[HSE06] TlScGeBr6(11-20) surface (No. 149), 3.5 Å film: calculated energy band gap = 3.5 eV
[optB88-vdW] BaIrPtO6 (P312): calculated energy band gap = 0.0 eV
[HISS+SOC] In2RhIr(110) surface (No. 225), 9.1 Å film: calculated energy band gap = 0.0 eV
[r²SCAN+SOC] fluorite PaO2(110) surface, 9.5 Å film: calculated energy band gap = 0.0 eV
[HSE06] Pt5Ru3 (No. 123): calculated energy band gap = 0.0 eV
[HISS] BaAuGa (P213), (001) surface, 10.4 Å film: calculated energy band gap = 0.0 eV
[TASK] CaC4O4(110) surface (No. 141), 4.9 Å film: calculated energy band gap = 4.6 eV
[B3LYP] GaInSrBaO5 (No. 8): calculated energy band gap = 3.4 eV
[PBEsol] Zn2Pb3S5(010) surface (No. 12), 6.1 Å film: calculated energy band gap = 0.7 eV
[mBEEF] Al5ZrSc2(100) surface (No. 139), 10.2 Å film: calculated energy band gap = 0.0 eV
[HISS+SOC] AuYSi (No. 186): calculated energy band gap = 0.0 eV
[HSE06] Al2Ga3P4Sb(11-20) surface (No. 160), 5.9 Å film: calculated energy band gap = 0.7 eV
[r2SCAN] Mo6W3NbTa2(001) surface (No. 71), 20.1 Å film: calculated energy band gap = 0.0 eV
[HSE06] TiV4Pt5 (P4/mmm), (110) surface, 7.6 Å film: calculated energy band gap = 0.0 eV
[HSE06] Ti5Si (R32), (10-10) surface, 7.2 Å film: calculated energy band gap = 0.0 eV
[HISS] Sn2Ni3Zr2(11-20) surface (No. 160), 8.7 Å film: calculated energy band gap = 0.0 eV
[r²SCAN+rVV10] CuNi2Co(11-20) surface (No. 166), 7.4 Å film: calculated energy band gap = 0.0 eV
[PBEsol] Ti3Pt2NiAl3 (P-62m): calculated energy band gap = 0.0 eV
[r²SCAN+rVV10] KBrF6(11-20) surface (No. 166), 7.7 Å film: calculated energy band gap = 4.1 eV
[HISS] Sn2Pd4YMg (No. 166): calculated energy band gap = 0.0 eV
[HSE06+D3] Bi2S2Te (No. 160): calculated energy band gap = 1.2 eV
[HSE06+D3(BJ)] HfSe2 (No. 166): calculated energy band gap = 0.7 eV; vs experiment: HfSe2 (P-3m1): band gap 1.24 eV (300 K, transmittance and thermoreflectance)
[HISS] Ti2N (P-31m): calculated energy band gap = 0.0 eV
[r2SCAN] Ni5Rh3 (No. 65): calculated energy band gap = 0.0 eV